At the PET-OMat-S (machine-learned potential) level, CuAu-I-type PdMn (+3% uniaxial strain along [001]) (remark: doubtful: it relaxed to a cell whose proportions differ from the given one's by over 8%) shows a mean atomic volume of 15.2 Å³ per atom. In experiments on unstrained PdMn (P4/mmm), the volume is 14.84 Å³/atom (diffraction).
At the rev-vdW-DF2 level, Ag<sub>2</sub>ThSr<sub>2</sub>S<sub>5</sub> in C2/m shows a mean atomic volume of 23.9 Å³ per atom.
According to hybrid DFT (HSE06), ZrAg<sub>3</sub>NaSe<sub>4</sub> in P-43m has a mean atomic volume of 28.5 Å³ per atom.
At the DFT-PBEsol level, ZnLuNO in P4/mmm shows a mean atomic volume of 11.8 Å³ per atom.